DFT results

ordered PtGe0.5Sn0.5 (Pmmn) was studied in SevenNet-l3i5 (machine-learned potential), where its volume equals 19.3 Å³/atom.
Sr2BiF2 (I4/mmm) was studied in r2SCAN, where its volume equals 23.8 Å³/atom.
Within r2SCAN, TaNb7Ru (Imm2) is found to have a volume of 17.4 Å³/atom.
V4Pd5 (I4/mmm) was studied in MEAM (force field), where its volume equals 14.4 Å³/atom.
Within MACE-MPA-0 (machine-learned potential), Ti8Ir2Ga (C2/m) is found to have a volume of 15.8 Å³/atom.
Within HSE06, Ru2Rh3Pt2 (C2/m) is found to have a volume of 13.8 Å³/atom.
Ti2AlN (P63/mmc) was studied in r2SCAN, where its volume equals 13.1 Å³/atom.
Within HSE06, LiLa2O3H (Immm) is found to have a volume of 12.3 Å³/atom.
Mg2MnGaN4 (Pmn21) was studied in PET-OMat-S (machine-learned potential), where its volume equals 12.0 Å³/atom.
MnNi3 (I4/mmm) was studied in r2SCAN (remark: doubtful), where its volume equals 11.2 Å³/atom. Experimentally, MnNi3 (Pm-3m) has a volume of 11.60 Å³/atom (diffraction).
Within r2SCAN, TlCl (Fm-3m) is found to have a volume of 33.2 Å³/atom. Experiment gives TlCl (Pm-3m) a volume of 29.68 Å³/atom (diffraction).
Ta3W2Mo (P4/mmm) was studied in MACE-MPA-0 (machine-learned potential), where its volume equals 17.0 Å³/atom.
Within HSE06, Fe4As4Te3Se (P1) is found to have a volume of 17.1 Å³/atom.
Within HSE06, Mg2AgInS4 (Fmm2) is found to have a volume of 23.6 Å³/atom.
Within r2SCAN, GaAl2Sb3 (Cc) is found to have a volume of 29.3 Å³/atom.
Mg4SiGeO8 (P3m1) was studied in HSE06, where its volume equals 10.7 Å³/atom.